{"compound": "Mg3Cd4SeTe6", "space_group": "#8", "system": "+1% biaxial strain parallel to (001)", "method": "PET-OMat-S (machine-learned potential)", "average volume per atom [Å³ per atom]": 34.8}
{"compound": "WSeTe", "space_group": "#187", "system": "+2% biaxial strain parallel to (0001)", "method": "rev-vdW-DF2", "lattice strain perpendicular to the (0001) planes [%]": -0.992}
{"compound": "cesium lanthanum bromide Cs3LaBr6", "space_group": "#225", "method": "MS2", "remark": "doubtful", "directional harmonic mean hole mass ⟨1/m_h*⟩⁻¹ [mₑ]": 2.875}
{"compound": "WZ AlAs", "system": "lattice parameters set to GaAs values", "method": "PET-MAD-S 1.6 (machine-learned potential)", "bulk modulus B_0 [GPa]": 71, "measured": "unstrained AlAs (zincblende, F-43m): bulk modulus = 77 GPa"}
{"compound": "Hg6S5Se", "space_group": "#115", "method": "PBE+D3(BJ)", "average volume per atom [Å³ per atom]": 26.7}
{"compound": "nickel zinc silicide Ni3ZnSi", "space_group": "#221", "method": "DFT-LDA", "average DOS within approximately ±0.2 eV of the Fermi level [states/eV per atom]": 0.527, "C11 [GPa]": 341.2, "C12 [GPa]": 27.65, "C44 [GPa]": -22.80}
{"compound": "intermetallic GdWFe11", "space_group": "#44", "method": "PBE+U", "magnetic moment per atom [Bohr magnetons per atom]": 1.06}
{"compound": "ordered Zr0.25Ti0.75Si", "space_group": "#6", "method": "PET-OMAD-S (machine-learned potential)", "lowest zone-center optical phonon frequency (negative if imaginary) [1/cm]": 161.0}
{"compound": "scandium selenide Sc2Se3", "space_group": "#166", "method": "r2SCAN+rVV10", "remark": "without LO-TO splitting", "highest optical phonon frequency at Γ [1/cm]": 297}
{"compound": "h-BN", "space_group": "P63/mmc", "system": "-1% biaxial strain in the (0001) plane", "method": "rVV10", "computed minimum direct band gap [eV]": 3.690, "measured": "BN (hexagonal layered, P63/mmc): smallest direct gap = 6.36 eV (film, 300 K, photocurrent excitation spectroscopy)"}
{"compound": "YSeH", "space_group": "#187", "system": "[11-20] axis strained uniaxially by +2.4%", "method": "HSE06@PBE", "computed energy band gap [eV]": 2.17}
{"compound": "beta-Sn3N4", "system": "[0001] axis strained uniaxially by +2%", "method": "GGA-PBEsol", "average volume per atom [Å³ per atom]": 16.7}
{"compound": "GeSi11", "space_group": "#25", "system": "[010] axis strained uniaxially by +1%", "method": "Tersoff (force field)", "strain energy per atom [meV/atom]": 0.883, "stress along the uniaxial loading direction (positive for tension) [GPa]": 1.401}
{"compound": "Ca3SiO", "space_group": "#221", "method": "GGA-PBE", "formation energy from the elements [eV per atom]": -1.47}
{"compound": "MnVPAs", "space_group": "#156", "method": "MACE-MPA-0 (machine-learned potential)", "lowest zone-center optical phonon frequency (negative if imaginary) [1/cm]": 200.8}
{"compound": "GaB3N3P", "space_group": "Pmm2", "system": "at 2 GPa", "method": "rev-vdW-DF2", "unit-cell parameter a [Å]": 2.806, "b [Å]": 6.276, "length of lattice vector c [Å]": 5.060, "ρ [g/cc]": 3.264, "mean NN distance [Å]": 1.549}
{"compound": "ordered Mg0.5Zn0.5O", "space_group": "#156", "method": "GGA-PBEsol", "directional harmonic mean hole mass ⟨1/m_h*⟩⁻¹ [mₑ]": 0.854}
{"compound": "BaMgOSe", "space_group": "#6", "method": "SevenNet-l3i5 (machine-learned potential)", "formation energy from the elements [eV per atom]": -1.99}
{"compound": "yttrium aluminum oxide YAlO3", "space_group": "#167", "method": "MACE-MPA-0 (machine-learned potential)", "remark": "without LO-TO splitting", "highest optical phonon frequency at Γ [1/cm]": 748}
{"compound": "ordered NaMg0.5Zn0.5As", "space_group": "#115", "system": "-2% biaxial strain parallel to (001)", "method": "GGA-PBEsol", "unit-cell parameter a [Å]": 4.138, "length of lattice vector c [Å]": 7.188, "ρ [g/cc]": 3.853, "mean NN distance [Å]": 2.745, "shortest Zn–X distance (X in the first shell) [Å]": 2.609, "distance from zinc to the furthest atom in its first coordination sphere [Å]": 2.609}
{"compound": "barium zirconium lead oxide Ba2ZrPbO6", "space_group": "#123", "method": "MACE-MPA-0 (machine-learned potential)", "C44 [GPa]": 60.08}
{"compound": "manganese niobium sulfide MnNbS4", "space_group": "#38", "method": "rev-vdW-DF2", "unit-cell parameter a [Å]": 11.75, "b [Å]": 3.292, "length of lattice vector c [Å]": 5.590, "ρ [g/cc]": 4.240, "mean NN distance [Å]": 2.384, "shortest Nb–X distance (X in the first shell) [Å]": 2.457}
{"compound": "ordered ZrSe0.5Te1.5", "space_group": "#156", "method": "rVV10", "average volume per atom [Å³ per atom]": 30.3}
{"compound": "spinel Co2TiO4", "space_group": "#227", "method": "WC", "magnetic moment per atom [Bohr magnetons per atom]": 0.86}